Computed values

According to DFT-r2SCAN, ordered Sr$_{0.5}$Ca$_{0.5}$Cl (#166) (remark: without LO-TO splitting) has a highest zone-center phonon frequency of 215 cm-1.
According to PET-OMat-S (machine-learned potential), LaScS2 (R3m) (remark: without LO-TO splitting) has a highest zone-center phonon frequency of 303 cm-1.
At the DFT-r2SCAN level, Fe$_{2}$Pt (#65) (in the Fe$_{2}$Co lattice) (remark: doubtful; without LO-TO splitting) shows a highest zone-center phonon frequency of 372 cm-1.
At the DFT-r2SCAN level, Na$_{2}$PtSe$_{2}$ (#36) (remark: without LO-TO splitting) shows a highest zone-center phonon frequency of 227 cm-1.
At the DFT-PBEsol level, Cr$_{3}$WSb$_{8}$ (#89) ((110) biaxial strain, ε = -2.4%) (remark: without LO-TO splitting) shows a highest zone-center phonon frequency of 252 cm-1.
According to DFT-PBEsol, RbBeSb (P-6m2) (remark: without LO-TO splitting) has a highest zone-center phonon frequency of 494 cm-1.
According to DFT-HSE06, rock-salt CdS (Fm-3m) (+4.5% uniaxial strain along [001]) (remark: without LO-TO splitting) has a highest zone-center phonon frequency of 153 cm-1. As measured, CdS (F-43m) has a highest zone-centre phonon of 246 cm⁻¹ (film, 4.1 nm, 100 K, in situ resonant Raman).
According to DFT-HSE06, MnP-type NiSi (Pnma) (+2% biaxial strain in the (100) plane) (remark: without LO-TO splitting) has a highest zone-center phonon frequency of 407 cm-1. As measured, NiSi (Pnma) has a highest zone-centre phonon of 398 cm⁻¹ (film, Raman scattering at room temperature).
At the MACE-MPA-0 (machine-learned potential) level, TiMo$_{2}$Co (#44) (remark: without LO-TO splitting) shows a highest zone-center phonon frequency of 270 cm-1.
At the HSEsol level, C15 TiCr$_{2}$ ((001) biaxial strain, ε = +1.5%) (remark: without LO-TO splitting) shows a highest zone-center phonon frequency of 413 cm-1.
According to HSE06+D3(BJ), Nb$_{2}$O$_{2}$IBr$_{3}$ (#1) (remark: without LO-TO splitting) has a highest zone-center phonon frequency of 535 cm-1.
At the DFT-HSE06 level, BaMgAg$_{2}$V$_{2}$O$_{8}$ (#147) (remark: without LO-TO splitting) shows a highest zone-center phonon frequency of 911 cm-1.
According to DFT-PBEsol, In$_{5}$AlAs$_{6}$ (#156) (uniaxial strain ε = -2.25% along [1$\bar{1}$00]) (remark: without LO-TO splitting) has a highest zone-center phonon frequency of 346 cm-1.
At the DFT-PBEsol level, Cs$_{2}$SnCl$_{3}$I (#107) (remark: without LO-TO splitting) shows a highest zone-center phonon frequency of 175 cm-1.
According to DFT-PBEsol, Mo$_{2}$CoB$_{2}$ (#71) (remark: without LO-TO splitting) has a highest zone-center phonon frequency of 641 cm-1.
According to GFN1-xTB (tight binding), BAl$_{3}$P$_{3}$As (#6) (remark: without LO-TO splitting) has a highest zone-center phonon frequency of 546 cm-1.